Formula & Method & Volume per atom [Å3/atom] & experimental value \\
\hline
cinnabar-type HgO & PBE+D4 & 17 & HgO (Imm2): volume 16.13 Å³/atom (diffraction) \\